## Nb2SnSSe5 in P3m1
rVV10 results
second-order elastic constant C33: 47.65 GPa
second-order elastic constant C44: 11.16 GPa
Voigt-Reuss-Hill Poisson ratio ν_VRH: 0.261

## Mn2Ge in P63/mmc, -1% equibiaxial strain in (0001)
HSE06 hybrid DFT results
total magnetic moment per atom: 2.75 μ_B/atom

## Ti2Cd in I4/mmm, on the lattice of Ti2Ir
BEEF-vdW results
density of electronic states g(E) within roughly 0.2 eV on either side of the Fermi level: 0.977 states/eV per atom
Fermi velocity averaged over the Fermi surface: 2.805 10⁵ m/s

## BaSrO4 in C2/m
r²SCAN+D3(BJ)-ATM results
V/N: 15.1 Å3/atom

## nickel trifluoride (NiF3) in R-3c, in the unit cell of PdF3
HSE12s results
remark: doubtful: it relaxed to a cell whose proportions differ from the given one's by over 8%
density of electronic states g(E) within roughly 0.2 eV on either side of the Fermi level: 0.140 states/eV per atom
spin polarisation near the Fermi level: 100 %
maximum local spin moment: 1.473 Bohr magnetons

## Mg2Cs2PAs in P4mm
r2SCAN meta-GGA results
V/N: 30.2 Å3/atom

## VTaMg4As6 in Cm
WC results
remark: doubtful: it includes the strain energy of another functional's geometry
ΔHf: -0.19 eV/atom

## Cu2TeBr6 in R-3, +2.4% strain applied along the [1-100] axis
HSE06+D3 results
calculated direct band gap: 2.559 eV
elastic strain energy: 1.429 meV/atom

## NbTi in Cmmm
PET-MAD-S 1.6 (machine-learned potential) results
remark: doubtful: it relaxed to a cell whose proportions differ from the given one's by over 8%
ΔHf: 0.06 eV/atom

## TaAl2C3 in P-3m1
WC results
density of electronic states g(E) within roughly 0.2 eV on either side of the Fermi level: 0.302 states/eV per atom

## A15 IrV3 in Pm-3n, -3% strain applied along the [001] axis
DFT (PBEsol) results
softest optical mode frequency at q = 0 (negative if unstable): 134.9 cm-1

## Li2ThGeSeS3 in Pm
HSE06 hybrid DFT results
D_calc: 4.628 g/cm³
mean nearest-neighbor separation: 2.581 Å
cell parameter a: 6.514 Å
b lattice parameter: 4.084 Å
unit-cell parameter c: 6.910 Å
β (conventional cell): 105.5 degrees

## GaNiFeMn in F-43m
PBEsol+SOC results
density of electronic states g(E) within roughly 0.2 eV on either side of the Fermi level: 0.622 states/eV per atom
maximum local spin moment: 2.733 Bohr magnetons
largest absolute orbital contribution to an atom's magnetic moment: 0.021 Bohr magnetons

## Al2GaInSb4 in P-42m
DFT (PBEsol) results
calculated energy gap: 0.31 eV

## Zn3CdSe2Te2 in R3m, +2.25% strain applied along the [11-20] axis
HSE06 hybrid DFT results
mean strain normal to the load axis: -0.647 %

## Zn3TeS2 in I212121, +1% biaxial strain in the (001) plane
r2SCAN meta-GGA results
cell parameter a: 4.040 Å
b lattice parameter: 6.790 Å
unit-cell parameter c: 17.93 Å
D_calc: 5.236 g/cm³
mean nearest-neighbor separation: 2.444 Å
shortest bond length from Zn to its first coordination sphere: 2.392 Å

## Li2RbTeF in P4/mmm
HSE06 hybrid DFT results
calculated direct band gap: 2.435 eV

## GaAlPN in I-4m2
r²SCAN+rVV10 results
V/N: 12.8 Å3/atom

## PtNa2I6 in R-3, +3% strain applied along the [11-20] axis
r²SCAN+D3(BJ) results
elastic strain energy: 2.044 meV/atom
uniaxial normal stress (compression negative): 0.624 GPa

## GaIn3P2As2 in Cm
r2SCAN meta-GGA results
ΔHf: -0.39 eV/atom

## InTi in P4/mmm
MS2 results
density of electronic states g(E) within roughly 0.2 eV on either side of the Fermi level: 0.705 states/eV per atom
Fermi velocity averaged over the Fermi surface: 4.081 10⁵ m/s

## TaHf2YO8 in I-4m2
r²SCAN+D3(BJ) results
ΔHf: -3.29 eV/atom

## In4AlP5 in I-4
DFT-LDA results
calculated direct band gap: 1.077 eV
observed: Al0.2In0.8P (P63mc): band gap = 1.8 eV (nanostructure, 300 K, broad cathodoluminescence peak assigned to the shell)

## Mg2GeZnO4 in Pmm2, in the unit cell of Mg2SnZnO4
rVV10 results
softest optical mode frequency at q = 0 (negative if unstable): -215.6 cm-1